First-principles data

With DFT-PBEsol, we obtain for CaSrPBr in R3m, No. 160 a volume of 28.6 Å³ per atom. Calculations on Pt₂Sn₅ intermetallic in R3̄m, No. 166 with PET-OMAD-S (machine-learned potential) yield an elastic constant C44 of 17.08 GPa, a Poisson's ratio (Hill average) of 0.414, a longitudinal speed of sound in a polycrystal of 3.193 km/s, a transverse speed of sound in a polycrystal of 1.224 km/s and an elastic Debye temperature of 144.6 K. With PET-OMat-S (machine-learned potential), we obtain for LuCu₄Al₈ intermetallic in I4/mmm, No. 139 a formation energy of -0.30 eV per atom. With DFT-r2SCAN, we obtain for B₂Al₃N₃P₂ in R3m, No. 160 a formation energy of -0.62 eV per atom. Calculations on Hf₂NbS₅Te in Cm, No. 8 (-0.5% uniaxial strain along [100]) with r2SCAN+D3(BJ) yield a density of states within about 0.2 eV of the Fermi level of 0.365 states/eV per atom, an energy relative to the unstrained cell of 0.262 meV/atom and a uniaxial stress, positive in tension of -0.651 GPa. Calculations on pseudobrookite magnesium dititanate (+5.4% shear strain between [010] and [100]) with GFN1-xTB (tight binding) (remark: doubtful) yield an electron effective mass of 2.28 electron masses. With r2SCAN+rVV10, we obtain for Ba2Mg4GaSn3 in P-4m2 a calculated band gap of 0.00 eV. With MACE-MPA-0+D3(BJ) (machine-learned potential), we obtain for the potassium cadmium titanium oxide K₂CdTiO₄ in I4̄, No. 82 a formation energy of -2.23 eV per atom. Calculations on Ru₃Cu intermetallic in Pmm2, No. 25 with LAK (remark: doubtful: it includes the strain energy of another functional's geometry) yield a formation energy of 0.23 eV per atom. Calculations on Rh₅Cu₂ intermetallic in Immm, No. 71 with PET-OMat-S (machine-learned potential) (remark: without LO-TO splitting) yield a highest zone-center phonon of 230 cm⁻¹. With DFT (LDA), we obtain for bcc tungsten (-1% uniaxial strain along [110]) a volume of 15.4 Å³ per atom. In the lab, unstrained W (Im-3m) shows a volume of 15.85 Å³/atom (diffraction). With PET-OMat-S (machine-learned potential), we obtain for MnN in I4/mmm (+2% biaxial strain in the (100) plane, other dimensions held) an energy relative to the unstrained cell of 5.308 meV/atom and a mean in-plane stress, positive in tension of 4.017 GPa. With DFT-PBEsol, we obtain for Ca₄MgTe₄S in Immm, No. 71 a hole mass (harmonic mean over directions) of 0.573 m_e. Calculations on Cd₅BeS₅Se in Cm, No. 8 with DFT-PBEsol yield an electron effective mass of 0.14 electron masses. With DFT-PBEsol, we obtain for PrSCl in P4/nmm (+1.2% shear strain between [110] and [001]) a magnetic moment of 0.67 μB per atom. Calculations on the cobalt palladium antimonide CoPd₂Sb₈ in P1̄, No. 2 with PBEsol+DMFT yield a largest lasting moment of a d shell in the paramagnet of 0.075 μB, a largest instantaneous moment of a d shell of 1.315 μB and a mass enhancement of the quasiparticles of 1.051. Calculations on Hf₂TiRu intermetallic in P4/mmm, No. 123 with rSCAN yield a formation energy of -0.38 eV per atom. Calculations on the gold gallium phosphide Au₅GaP in P4/mmm, No. 123 with DFT-PBEsol (remark: without LO-TO splitting) yield a highest zone-center phonon of 202 cm⁻¹. With GW (G0W0 from r2SCAN), we obtain for weberite-type La₃NbO₇ in Pnma, No. 62 (-1.2% biaxial strain in the (100) plane) a calculated band gap of 4.71 eV. Experimentally, unstrained La3NbO7 (phase not stated) has a band gap of 3.9 eV (powder). Calculations on Ge₃Sc₂Se₃Te₃ in R3m, No. 160 with DFT-r2SCAN yield a density of states within about 0.4 eV of the Fermi level of 0.200 states/eV per atom. With DFT-PBEsol, we obtain for Li2HgSiS2Se2 in Ama2 an electron effective mass of 0.17 electron masses. With HSE06+D3(BJ), we obtain for CaZnAsI in R3̄m, No. 166 (+5.4% shear strain between [1-100] and [0001]) a calculated band gap of 1.54 eV. Calculations on the tungsten boride W₂B₃ in Cmcm, No. 63 with DFT-PBEsol yield a formation energy of -0.26 eV per atom. With LAK, we obtain for TaNi6Cd in P4/mmm (remark: doubtful: it includes the strain energy of another functional's geometry) a formation energy of -0.02 eV per atom.